First-principles data

## SrLaRu2Ge2 in No. 99
DFT-PBEsol results
atomic volume: 22 A^3/atom

## Cs2GeI4 in No. 139
DFT-r2SCAN results
CBM effective mass: 0.16 m₀

## L21 TiCo2Al
TM results
density of states within about 0.2 eV of the Fermi energy: 0.349 states/eV per atom
Fermi-surface average of vF: 3.520 10⁵ m/s
spin polarization near EF: 99.88 %
maximum spin magnetic moment on a single atom: 0.658 μ_B
observed: ordered moment 0.35 μB (for Co)

## Co2Pd3Ni2 in R3m
SevenNet-l3i5 (machine-learned potential) results
Hill-averaged shear modulus GH: 64.96 GPa
aggregate Young's modulus Y (VRH): 175.0 GPa
elastic constant C11: 302.8 GPa
elastic constant C12: 141.9 GPa
elastic constant C13: 127.3 GPa
elastic constant C33: 319.3 GPa

## CsZn4Bi2As in No. 123
PET-OMat-S (machine-learned potential) results
atomic volume: 29 A^3/atom

## C4HClN2S2 in No. 14
PET-OMat-S+D3(BJ) (machine-learned potential) results
lowest optical-branch frequency at the BZ center (negative for an imaginary mode): 31.21 cm-1

## Nb2Pd3Ag in No. 99
SevenNet-0 (machine-learned potential) results
remark: doubtful: the cell is unstable against strain in DFT
elastic constant C11: 168.5 GPa
elastic constant C12: 183.1 GPa
elastic constant C13: 147.3 GPa
elastic constant C33: 201.5 GPa
elastic constant C44: 50.70 GPa

## Ga2B3N5 in Cm, -0.75% biaxial strain in the (010) plane
DFT-r2SCAN results
energy relative to the unstrained structure: 2.201 meV atom⁻¹
mean biaxial stress (tension positive): -5.569 GPa

## dicobalt boride in No. 140
revTPSS results
density of states within about 0.4 eV of the Fermi energy: 0.900 states/eV per atom
spin polarization near EF: -52.94 %
maximum spin magnetic moment on a single atom: 1.174 μ_B
observed: ordered moment 0.8 μB (tetragonal CuAl2-type, for Co)

## TaRh2Al in No. 123, -2% uniaxial strain along [110]
DFT-HSE06 results
density of states within about 0.2 eV of the Fermi energy: 0.364 states/eV per atom
Fermi-surface average of vF: 7.990 10⁵ m/s
energy relative to the unstrained structure: 5.033 meV atom⁻¹
axial stress under uniaxial loading (tensile positive): -5.536 GPa

## Pd6CoAl2 in No. 69
WC results
density of states within about 0.2 eV of the Fermi energy: 0.850 states/eV per atom
spin polarization near EF: -60.19 %
maximum spin magnetic moment on a single atom: 1.762 μ_B

## C6H10Cl4N4Pt in No. 2, at 0.5 GPa
HISS results
calculated energy gap: 4.7 eV

## Nb2Mn3Pd in No. 194
PET-OMat-S (machine-learned potential) results
elastic constant C44: 66.36 GPa
νH: 0.338
aggregate compressional wave velocity VP: 5.510 km/s
transverse wave speed cT in a polycrystalline solid: 2.726 km/s
elastic Debye temperature θD: 378.6 K

## CaNiO2 in P4/mmm, at 12 GPa
SCAN results
calculated energy gap: 0.0 eV

## PtSn in No. 221
DFT-PBEsol results
E_f: -0.2 eV atom⁻¹
observed: PtSn (P63/mmc): formation enthalpy -0.607 eV per atom (give or take 0.022, at 298 K, by direct calorimetry)

## Hf2N2O in No. 12, +2% biaxial strain in the (001) plane
DFT-PBEsol results
atomic volume: 12 A^3/atom

## NbSn2PtSe8 in No. 10
HSE06+D3(BJ) results
remark: doubtful: it includes the strain energy of another functional's geometry
E_f: -0.5 eV atom⁻¹

## SrNbSe3 in No. 221
TM results
calculated energy gap: 0.0 eV

## Zn2SnSiP4 in No. 82
DFT (LDA) results
remark: without LO-TO splitting
highest Γ-point phonon frequency: 469 cm-1

## Si2H2Cl4 in No. 14
TASK results
remark: doubtful
CBM effective mass: 2.86 m₀

## Pt3Ni5 in No. 123
BEEF-vdW results
density of states within about 0.2 eV of the Fermi energy: 1.513 states/eV per atom
spin polarization near EF: -69.08 %
maximum spin magnetic moment on a single atom: 0.739 μ_B
MCA energy (positive for easy-axis anisotropy): 0.164 meV atom⁻¹
volumetric magnetocrystalline anisotropy Kmc (positive for easy axis, negative for easy plane): 2.015 MJ/m³
element-resolved orbital moment for the most magnetic element: 0.047 μ_B

## Ir3Fe3Cu2 in No. 65, -3.6% biaxial strain in the (001) plane
DFT-HSE06 results
calculated energy gap: 0.0 eV

## Zr4S2Se5Te in No. 156, -1.5% biaxial strain in the (0001) plane, other dimensions held
HSE06+D3(BJ) results
calculated energy gap: 0.0 eV

## Cd2Zn4Se3Te3 in No. 156
Stillinger-Weber (force field) results
elastic constant C44: 22.68 GPa
νH: 0.311
aggregate compressional wave velocity VP: 4.046 km/s
transverse wave speed cT in a polycrystalline solid: 2.117 km/s
elastic Debye temperature θD: 234.9 K

## MoN in Pnma
DFT-PBEsol results
density of states within about 0.2 eV of the Fermi energy: 0.418 states/eV per atom

## NiCuIn2 in P-6m2
DFT-r2SCAN results
density of states within about 0.2 eV of the Fermi energy: 0.496 states/eV per atom

## Y2ZnAl in No. 123
DFT-HSE06 results
density of states within about 0.2 eV of the Fermi energy: 0.363 states/eV per atom
Fermi-surface average of vF: 5.473 10⁵ m/s

## 4H(a)-tantalum(IV) selenide
rev-vdW-DF2 results
atomic volume: 22 A^3/atom
observed: TaSe2 (P63/mmc): volume 21.58 Å³/atom (diffraction)

## Cu7Ag2 in No. 162
MACE-MPA-0 (machine-learned potential) results
compression modulus: 118 GPa

## Ag7Cu3 in No. 12, at 4 GPa
EAM (force field) results
atomic volume: 15 A^3/atom

## Ag2FeSnS4 in No. 42
DFT-r2SCAN results
maximum spin magnetic moment on a single atom: 3.288 μ_B

## Na2VS2F in C2/m
DFT-PBEsol results
calculated energy gap: 0.0 eV